Calculated properties

Formula	Symmetry	experiment	Method	Enthalpy of formation [eV atom⁻¹]
copper(II) aluminate	Fd-3m, No. 227	formation enthalpy = -1824 kJ/mol (powder, DSC of the reaction with CO)	r²SCAN+rVV10	-2.6
B2 RhGa	Pm-3m	formation enthalpy = -146 kJ/mol, or -0.759 eV per atom (give or take 0.024, by direct synthesis calorimetry)	r²SCAN-L	-0.6